First-principles data

Calculations on NbZrPb2O6 (#123) (P4/mmm starting geometry) with DFT-PBE yield a theoretical energy band gap of 0.0 eV.
Calculations on GaIn3N4 (P-43m) with PW91 yield a theoretical energy band gap of 0.0 eV.
With DFT-HSE06, we obtain for barium triselenide (BaSe3) (#113) (under uniaxial strain of +3% in the [100] direction) a theoretical energy band gap of 1.6 eV. As measured, unstrained BaSe3 (P-421m) has a band gap of 1.6 eV (powder, optical absorption edge).
Calculations on CoNiCu2 (Imm2) (-1.5% uniaxial strain along [001]) with DFT-PBE yield a theoretical energy band gap of 0.0 eV.
With DFT (LDA), we obtain for HfSSe (#160) (under uniaxial strain of +2.4% in the [1-100] direction) (remark: doubtful: the gap is so narrow that the bands may be crossed or inverted) a theoretical energy band gap of 0.0 eV.
Calculations on cadmium ferrite (CdFe2O4) (#141) (+2% (001) biaxial strain) with DFT-HSE06 (remark: doubtful: the step to a band edge, which was taken from another method's bands, may not hold here) yield a theoretical energy band gap of 2.7 eV. Experiment gives unstrained CdFe2O4 (Fd-3m) a band gap of 2.3 eV.
With DFT-PBE, we obtain for scandium tantalate (ScTaO4) (#119) a theoretical energy band gap of 2.7 eV.
With optB88-vdW, we obtain for anti-CdI2-type ditungsten carbide a theoretical energy band gap of 0.0 eV. When W2C (orthorhombic, Pbcn) is measured, the band gap is 0 eV (metallic, no gap).